First-principles data

[SevenNet-l3i5 (machine-learned potential)] monoclinic cesium hafnium sulfide (Cs2HfS3) (#11), -2.25% uniaxial strain parallel to [001]: volume per atom = 30.2 A^3/atom
[PET-OMAD-S (machine-learned potential)] trigonal C6Si5Ti (#156): E_f = -0.20 eV per atom
[PBE] tetragonal thallium telluride (Tl2Te5) (#87): c33 = 33.82 GPa, c44 = 2.50 GPa, aggregate compressional wave velocity V_P = 1.688 km s⁻¹, isotropic aggregate V_S = 0.970 km s⁻¹, elastic Debye temperature θ_D = 95.63 K
[MACE-MPA-0+D3(BJ) (machine-learned potential)] rhombohedral lanthanum gallium scandium oxide (LaGaSc2O6) (#146), in the LaGaAl2O6 lattice: c44 = 86.03 GPa, Poisson's ratio from the Hill-averaged bulk and shear moduli = 0.364, aggregate compressional wave velocity V_P = 8.121 km s⁻¹, isotropic aggregate V_S = 3.753 km s⁻¹, elastic Debye temperature θ_D = 575.0 K
[r2SCAN] tetragonal lithium antimonide (Li3Sb) (#123): volume per atom = 18.6 A^3/atom; vs experiment: Li3Sb (Fm-3m): volume 17.64 Å³/atom (diffraction)
[PBE] tetragonal Li-Ti-Zn compound Li3Ti2Zn3 (#99): mass density = 4.040 g/cc, average distance from each atom to its closest neighbor = 2.662 Å, unit-cell parameter a = 4.699 Å, lattice parameter c = 5.822 Å, average nearest-neighbor distance at the 13-coordinate Ti site = 2.919 Å
[PBEsol] monoclinic AlAs3GaIn2P (#8): shortest P–neighbor distance in the first coordination shell = 2.363 Å, largest P–ligand distance in the first coordination shell = 2.547 Å
[PBE] monoclinic ordered Ge0.5Si2.5N4 (#6), +1.5% uniaxial strain parallel to [010]: unit-cell parameter a = 7.699 Å, cell length b = 3.000 Å, lattice parameter c = 7.723 Å, mass density = 3.486 g/cc, average distance from each atom to its closest neighbor = 1.752 Å, shortest Si–neighbor distance in the first coordination shell = 1.726 Å
[PET-OMAD-S (machine-learned potential)] monoclinic tantalum niobium vanadium oxide (TaNbV2O10) (#6), (100) biaxial strain, ε = +1.2%: strain energy = 3.897 meV/atom, mean in-plane stress σ_∥ (positive = tensile) = 3.837 GPa
[PBE] cubic Ni (#225): bulk modulus B = 195 GPa; vs experiment: bulk modulus 186 GPa (fcc)
[r2SCAN] monoclinic ordered Ta0.5Nb0.5W (#12), C2/m atomic arrangement with 67% mixed pairs (remark: doubtful: it includes the strain energy of another functional's geometry): relative energy vs. P2/m ordering = -8.764 meV/atom
[PBE] ordered SnSe0.5S1.5, ultrathin sheet, biaxially strained in plane by +0.75% (remark: without LO-TO splitting): highest phonon wavenumber at q = 0 (without LO–TO splitting) = 323 cm^-1